DFT results

Formula  Symmetry  System  Theory  Volume [Å³/atom]  observed
Pd3Au2NiSn2  Pmm2  -  DFT-PBEsol  16.0  -
spinel Ni2GeO4  -  -1.6% biaxial strain in the (001) plane  rigid-ion Morse (force field)  10.0  -
TiSiGe  C2/m  -1.2% biaxial strain in the (001) plane  PET-OMat-S (machine-learned potential)  15.1  -
orthorhombic Ag1 Mo1  Cmmm  -1.6% biaxial strain in the (100) plane  DFT (r2SCAN)  16.1  -
rutile TiO2  P4_2/mnm  -1% uniaxial strain along [001]  DFT-PBE  10.6  unstrained TiO2 (P42/mnm): volume 10.39 Å³/atom (300 K, diffraction)
hexagonal Al1 Sb3 Sc2  P-6m2  -  PET-OMat-S (machine-learned potential)  25.5  -
TaWRh6  P4/mmm  -  DFT-PBE  14.6  -
thortveitite-type In2Ge2O7  C2/m  -  PET-OMat-S (machine-learned potential)  13.5  volume 12.73 Å³/atom (300 K, diffraction)
monoclinic Hg1 Te8 Zn7  Pm  +1.5% biaxial strain in the (010) plane  PET-OMat-S+D3(BJ) (machine-learned potential)  29.5  -
trigonal Bi2 Ge1 Sb2 Te7  P3m1  -3% biaxial strain in the (0001) plane  DFT (LDA)  29.4  -
rhombohedral Cu1 Mo1  R-3m  -  PET-OMat-S (machine-learned potential)  14.1  -
Pd3Au3Sn2  Pmm2  -  DFT-PBEsol  16.9  -